| Crystal | Space group | System | Functional | Remark | Calculated band gap E<sub>g</sub> [eV] | experiment |
|---|---|---|---|---|---|---|
| Rh<sub>5</sub>Al | #123 | - | PBEsol | - | 0.0 | - |
| Au<sub>4</sub>CuGa | - | slab model of the (010) surface, ~11 Å slab cut parallel to {001} of the tetragonal parent structure, with Pd occupying the outermost Au sites | HSEsol | - | 0.0 | - |
| SrCaZn<sub>2</sub>Sn<sub>2</sub> | #156 | - | HSE06 | - | 0.0 | - |
| Cu3Ti-type Cu<sub>3</sub>Sn(001) surface | - | thickness t = 9.6 Å | HSEsol | - | 0.0 | bulk Cu3Sn (Cmcm): band gap 0 eV (metallic, no gap) |
| CuGe<sub>2</sub>As<sub>3</sub>(010) surface | #9 | thickness t = 11.9 Å | HSEsol | doubtful: so small a gap may close between the k-points | 0.1 | - |
| Sr<sub>2</sub>AsI(11-20) surface | #166 | thickness t = 18.2 Å | PBEsol | - | 1.1 | - |
| NaTmS<sub>2</sub> | #166 | - | HSE06 | doubtful | 3.0 | - |
| SrTeO<sub>4</sub> | #60 | - | r²SCAN+D3(BJ)-ATM | - | 3.2 | - |
| Pt4Zn3Ga | Fmmm | - | HSE06 | - | 0.0 | - |
| RuCo<sub>2</sub>Cu<sub>2</sub>Al<sub>5</sub> | #38 | - | PBEsol+DMFT | - | 0.0 | - |
| Ti<sub>4</sub>CrAlN<sub>2</sub>(11-20) surface | #187 | thickness t = 7.3 Å | HSE06 | doubtful | 0.0 | - |
| Mn<sub>2</sub>FeB<sub>2</sub>(101) surface | #127 | thickness t = 5.1 Å | r2SCAN | - | 0.0 | - |